LiCo₆Ge₃Si₃ (P-6m2), 3 GPa
functional: PBE
remark: doubtful: the average over energy may be far from the value at the Fermi level itself, and can even change the other way
density of states within about 0.4 eV of the Fermi energy: 0.576 states/eV per atom

Ga3PAsSb (Imm2), -0.5% biaxial strain in the (001) plane
functional: GLLB-SC
computed bandgap: 0.76 eV

PbAlGeH (P3m1), +3% [0001] uniaxial strain
functional: PBEsol
mean transverse strain ε_trans: -0.641 %

PbGeSeTe (P4/mmm)
functional: PBEsol
remark: without LO-TO splitting
highest optical phonon frequency at Γ: 113 1/cm

SnGe₂O₆ (C222), in the SnSi₂O₆ lattice
functional: r2SCAN
computed bandgap: 3.51 eV

ScSn₃N₄ (Pm-3m)
functional: PBE
density of states within about 0.2 eV of the Fermi energy: 0.376 states/eV per atom
Voigt–Reuss–Hill shear modulus: 58.73 GPa
isotropic Young's modulus in the Voigt–Reuss–Hill (VRH) scheme: 155.2 GPa
second-order elastic constant C11: 226.1 GPa
second-order elastic constant C12: 104.7 GPa
second-order elastic constant C44: 57.45 GPa

Ta₅MoC₆ (C2/m), 20 GPa
functional: r2SCAN
V/N: 10.4 Å3/atom

Al₃PAs₂ (Imm2), in the Ga₃PAs₂ lattice
functional: r2SCAN
remark: doubtful
electron band mass: 0.32 m0

Hg5Se4Te (I-4m2), +2% uniaxial strain along [001], other dimensions held
functional: LDA
computed bandgap: 0.00 eV

CrPt₂CoO₄ (C2/m), (001) plane strained biaxially by -1.5%
functional: PBEsol
longest O–X distance (X = first-shell neighbor): 1.979 angstrom
(001) out-of-plane strain: 1.777 %

Ge₂STe (P4/mmm)
functional: PBEsol
V/N: 22.7 Å3/atom

baddeleyite (zirconium oxide), (001) plane strained biaxially by +1.5%
functional: AM05
computed lowest direct bandgap: 3.588 eV
lab value: unstrained ZrO2 (monoclinic, P21/c): smallest direct gap 5.3 eV (electron energy loss spectroscopy)